{"compound": "tetragonal Ba2BiO6V", "space_group": "P4/mmm, No. 123", "method": "PET-OMat-S (machine-learned potential)", "remark": "without LO-TO splitting", "maximum zone-center phonon frequency (no LO-TO splitting) [cm^-1]": 594}
{"compound": "rhombohedral magnesium titanium trioxide", "space_group": "R3m, No. 160", "experiment": "MgTiO3 (R-3): highest zone-centre phonon = 714 cm⁻¹ (powder, 293 K, Raman spectroscopy)", "method": "r²SCAN", "remark": "without LO-TO splitting", "maximum zone-center phonon frequency (no LO-TO splitting) [cm^-1]": 736}
{"compound": "AlB2-type ScB2", "space_group": "P6/mmm", "system": "-0.5% uniaxial strain along [1-100]", "method": "r²SCAN", "remark": "without LO-TO splitting", "maximum zone-center phonon frequency (no LO-TO splitting) [cm^-1]": 768}
{"compound": "orthorhombic ordered Ge0.25Si0.75", "space_group": "Pmn2_1, No. 31", "system": "+1.5% isotropic strain within the (010) plane", "experiment": "Ge0.25Si0.75 (diamond-type random alloy, Fd-3m): highest zone-centre phonon = 502 cm⁻¹ (film, 300 K, Raman scattering)", "method": "GFN1-xTB (tight binding)", "remark": "without LO-TO splitting", "maximum zone-center phonon frequency (no LO-TO splitting) [cm^-1]": 423}
{"compound": "rhombohedral gallium monosulfide", "space_group": "R-3m, No. 166", "system": "-1.2% isotropic strain within the (0001) plane", "experiment": "GaS (3R rhombohedral R-3m): highest zone-centre phonon = 362 cm⁻¹ (film, Raman)", "method": "PBE+D3(BJ)", "remark": "without LO-TO splitting", "maximum zone-center phonon frequency (no LO-TO splitting) [cm^-1]": 376}
{"compound": "trigonal C3Ge2Sn2V3", "space_group": "P3m1, No. 156", "method": "MACE-MPA-0 (machine-learned potential)", "remark": "without LO-TO splitting", "maximum zone-center phonon frequency (no LO-TO splitting) [cm^-1]": 555}
{"compound": "orthorhombic silicon(IV) selenide", "space_group": "Ibam, No. 72", "system": "same cell size and shape as SiS2", "experiment": "unstrained SiSe2 (bulk chain structure of edge-sharing tetrahedra, Ibam): highest zone-centre phonon = 515 cm⁻¹ (Raman)", "method": "PBE+D3(BJ)", "remark": "without LO-TO splitting", "maximum zone-center phonon frequency (no LO-TO splitting) [cm^-1]": 512}
{"compound": "CsCl-type RuTa", "method": "GGA-PBE", "remark": "without LO-TO splitting", "maximum zone-center phonon frequency (no LO-TO splitting) [cm^-1]": 135}